Simulation summary

Calculations on Be2TeS (space group I-42d) with r2SCAN+rVV10 yield a volume per atom of 18.0 Å³/atom.
Calculations on TbRh3B2 (space group P6/mmm) (ISPIN = 1) with DFT (r2SCAN) yield a volume per atom of 13.1 Å³/atom.
With DFT (r2SCAN), we obtain for MgZr5In3 (space group P63/mcm) a volume per atom of 22.2 Å³/atom.
With DFT (PBEsol), we obtain for PrPd2Ga3 (space group P6/mmm) a volume per atom of 17.7 Å³/atom.
With DFT (r2SCAN), we obtain for NdFe4Al8 (space group I4/mmm) a volume per atom of 14.9 Å³/atom.
With DFT (r2SCAN), we obtain for CoGa6Sn2 (space group Amm2) (ISPIN = 1) a volume per atom of 18.6 Å³/atom.
With DFT (r2SCAN), we obtain for Ti10CrSb5 (space group I422) a volume per atom of 18.2 Å³/atom.
With DFT (r2SCAN), we obtain for Fe13Si2 (space group P-1) a volume per atom of 11.5 Å³/atom.
Calculations on HfMoN2 (space group Pnma) with DFT (r2SCAN) yield a volume per atom of 10.8 Å³/atom.
With DFT (r2SCAN), we obtain for Fe5B2 (space group C2/c) a volume per atom of 9.8 Å³/atom.
With r2SCAN+rVV10, we obtain for LiMgSbO4 (space group P4_122) a volume per atom of 11.2 Å³/atom.
With DFT (r2SCAN), we obtain for CaSO4 (space group P6_222) a volume per atom of 14.8 Å³/atom. In experiments on it, the volume is 14.72 Å³/atom (diffraction).
Calculations on NaCl-type LaS with DFT (r2SCAN) yield a volume per atom of 25.5 Å³/atom. As measured, it has a volume of 24.24 Å³/atom (diffraction).
Calculations on MgHgCd2Se4 (space group I-42m) with r2SCAN+rVV10 yield a volume per atom of 27.9 Å³/atom.
With DFT (r2SCAN), we obtain for YFeCo3B (space group P6/mmm) a volume per atom of 12.6 Å³/atom.
Calculations on BeCdSn2P4 (space group I-4) with r2SCAN+rVV10 yield a volume per atom of 22.3 Å³/atom.
Calculations on TiMnFe4 (space group P3m1) with DFT (r2SCAN) yield a volume per atom of 12.8 Å³/atom.
Calculations on SrAg10Al2 (space group Fmmm) with DFT (r2SCAN) yield a volume per atom of 18.8 Å³/atom.
With DFT (r2SCAN), we obtain for BaZnPF (space group P4/nmm) a volume per atom of 20.4 Å³/atom. In the lab, BaZnPF (P4/nmm) shows a volume of 20.42 Å³/atom (293 K, diffraction).
Calculations on NaAu3O4 (space group C2/m) with DFT (r2SCAN) yield a volume per atom of 15.1 Å³/atom.
Calculations on Pt3Pb2Se2 (space group R-3m) with r2SCAN+rVV10 yield a volume per atom of 22.0 Å³/atom.
Calculations on TeBr (space group C2/m) with optB86b-vdW yield a volume per atom of 32.8 Å³/atom.
Calculations on K2LiSb (space group Cmcm) with r2SCAN+rVV10 yield a volume per atom of 34.9 Å³/atom.
Calculations on Cs2CoSe2 (space group Ibam) with DFT (r2SCAN) yield a volume per atom of 35.4 Å³/atom.
With hybrid DFT (HSE06), we obtain for ZnMnTi2O6 (space group R3) a volume per atom of 10.6 Å³/atom.
With r2SCAN+U+rVV10, we obtain for BaCuB2O5 (space group C2) a volume per atom of 12.9 Å³/atom. Experiment gives it a volume of 13.04 Å³/atom (diffraction).
With hybrid DFT (HSE06), we obtain for Sr3La(CN2)2F5 (space group Cm) a volume per atom of 14.5 Å³/atom.
Calculations on Cd2SiTe4 (space group I-42m) with r2SCAN+rVV10 yield a volume per atom of 33.9 Å³/atom.
With DFT (r2SCAN), we obtain for ScSe5 (space group Cmcm) a volume per atom of 27.0 Å³/atom.
Calculations on ZrP2O6F2 (space group P-3m1) with HSE06+D3 yield a volume per atom of 13.7 Å³/atom.
With DFT (r2SCAN), we obtain for Ba3Al2P4 (space group Pnma) a volume per atom of 27.4 Å³/atom.
With DFT (r2SCAN), we obtain for MnCoAl2 (space group I4/mmm) a volume per atom of 12.5 Å³/atom.